First-principles data

| Compound | Symmetry | System | Method | Result | measured |
|---|---|---|---|---|---|
| Ti₃CoPd₂Ge₃ | Amm2 | +0.5% uniaxial strain along [100] | MACE-MPA-0 (machine-learned potential) | volume 15.1 Å³/atom | - |
| GeTiO₃ | I4/m | at 0.5 GPa | DFT (PBE) | volume 14.3 Å³/atom | - |
| CaCdSSe | Pmm2 | - | PET-OMat-S (machine-learned potential) | lowest optical phonon at the zone centre (negative if imaginary) 50.72 cm⁻¹ | - |
| alpha-Ga₂O₃ | - | +3% biaxial strain in the (0001) plane, other dimensions held | DFT (LDA) | mean electron effective mass 0.19 m_e | Ga2O3 (alpha (corundum, rhombohedral), R-3c): electron mass = 0.316 m_e (film, along c, infrared ellipsometry) |